Task: estimate the hybrid DFT (HSE06) result for a sheet of SbVSe4 (remark: doubtful: this k-mesh is coarse for a metal).
Answer: work function 5.84 eV

Q: What does HSE03 give for rhombohedral BiMnSbTe$_{4}$ (R3m)?
A: The net magnetic moment μ is 0.71 μ_B/atom.

Task: estimate the DFT (PBEsol) result for CuAl3 (Pm-3m).
Answer: cell parameter a 3.888 Å, density ρ 4.083 g/cm^3, average nearest-neighbour interatomic distance 2.749 Å and shortest interatomic distance d$_{min}$ 2.749 Å

Task: estimate the DFT (PBEsol) result for the (110) surface of tetragonal SiS2 (I-42d) (9.5 Å film).
Answer: surface energy 0.70 J/m^2

Q: What does RPBE give for rhombohedral Ni$_{3}$PtSi$_{4}$ (R3)?
A: The DOS within ~0.4 eV of E$_{F}$ is 0.424 states/eV per atom.

Q: What does rev-vdW-DF2 give for neutral antisite Mo on the W sublattice (MoW) in hexagonal MoWTe$_{4}$ (P$\bar{6}$m2) (simulation box of 24 atoms)?
A: The average outward relaxation of the first-neighbor shell around the defect is -0.003 Å and the maximum atomic displacement in the host lattice is 0.006 Å.

Task: estimate the DFT (PBEsol) result for a neutral W-site vacancy (VW) in vacancy-ordered double perovskite WRb$_{2}$Cl$_{6}$ (Fm$\bar{3}$m) (simulation box of 36 atoms) (remark: doubtful).
Answer: DOS within ~0.4 eV of E$_{F}$ 0.446 states/eV per atom

Q: What does DFT (r2SCAN) give for a Ga-for-Zn substitution (GaZn) in trigonal ZnCuO$_{2}$ (P3m1) (25% Ga doping)?
A: The DOS within ~0.4 eV of E$_{F}$ is 0.527 states/eV per atom.

Q: What does DFT (PBE) give for the (11-20) surface of Ge2Si3C3Sn2 (R3m) (7.3 Å film)?
A: The calculated bandgap energy is 0.16 eV.

Task: estimate the DFT (PBEsol) result for neutral antisite Mg on the Zn sublattice (MgZn) in rhombohedral ZnMgO$_{2}$ (R$\bar{3}$m) (28-atom cell, chemical potentials of the pure elements).
Answer: formation enthalpy -2.87 eV

Q: What does DFT (PBE) give for the (11-20) surface of R8 Ge (R-3) (6.2 Å film, hydrogen-capped)?
A: The calculated minimum vertical band gap is 1.230 eV.

Q: What does MACE-MPA-0 (machine-learned potential) give for orthorhombic Nb$_{5}$TaN$_{6}$ (Pmm2)?
A: The formation enthalpy is -1.09 eV/atom.

Q: What does MACE-MPA-0 (machine-learned potential) give for monoclinic MoW (P2$_{1}$/m)?
A: The formation enthalpy is 0.00 eV/atom.

Q: What does WC give for the tetragonal Au$_{2}$Sc(001) surface (I4/mmm) (8.8 Å thick layer)?
A: The work function is 4.46 eV.

Q: What does DFT (PBE) give for the orthorhombic TiSiO$_{4}$(100) surface (Cmmm) (9.4 Å thick layer)?
A: The surface energy is 0.69 J/m^2.

Q: What does PBEsol+U give for a La-for-Sr substitution (LaSr) in cubic TiSrO$_{3}$ (25% La doping) (remark: doubtful: the moment doesn't fit the electron count, so bands are partly filled on this k-mesh)?
A: The calculated maximum gap around the Fermi energy is 2.290 eV and the calculated E$_{LUMO}$ − E$_{HOMO}$ is 0.000 eV.
Measurements on undoped TiSrO3 (Pm-3m) find a band gap of 3.2 eV (powder, photoelectrochemical photocurrent spectrum).